First-principles data

## monoclinic aluminium tribromide (AlBr3) in C2/m, two-dimensional structure, 3-layer slab
PBEsol+D3(BJ) results
computed smallest direct gap: 3.799 eV

## orthorhombic GeO4Si in C2221
HSE06@PBE results
computed smallest direct gap: 6.141 eV

## Ga8Se5S3 in Cm, sheet, 2 layers
PBE+D3(BJ) results
computed smallest direct gap: 1.729 eV

## (110)-oriented orthorhombic LaOS surface in Cmce, slab thickness = 8.0 Å
HSE06@PBE results
computed smallest direct gap: 3.159 eV

## LaYGeI2 in R3m, sheet, 1 layer
HSE06 results
computed smallest direct gap: 0.919 eV

## AgBiAsI in R3m, (11-20) surface, 10.4 Å film
HSE06+D3(BJ) results
remark: doubtful: the cells may differ in a second way, such as a distortion that only some of them made, so their differences needn't come from the stated change
computed smallest direct gap: 1.476 eV

## rhombohedral BiSbSeTe2 in R3m, two-dimensional structure, 2-layer slab
HSE06@PBE results
computed smallest direct gap: 0.784 eV

## Zn2SSe in R3m
PBE results
computed smallest direct gap: 1.365 eV

## GaBNP in R3m, (11-20) surface, 4.8 Å film
PBE+D4 results
computed smallest direct gap: 0.479 eV

## (100)-oriented tetragonal AgBrCl3Li3 surface in I4mm, slab thickness = 12.9 Å
revPBE results
computed smallest direct gap: 3.413 eV

## tetragonal AsIn3P2 in I-4m2
PBE results
remark: doubtful: the gap is so narrow that the bands may be crossed or inverted
computed smallest direct gap: 0.076 eV

## cubic dimagnesium silicide (Mg2Si) in Fm-3m, (110)-oriented surface, slab thickness = 11.2 Å
HSE06 results
computed smallest direct gap: 0.950 eV
expt.: bulk Mg2Si (Fm-3m): smallest direct gap = 2.17 eV (roughly, at 77 K, by reflectivity)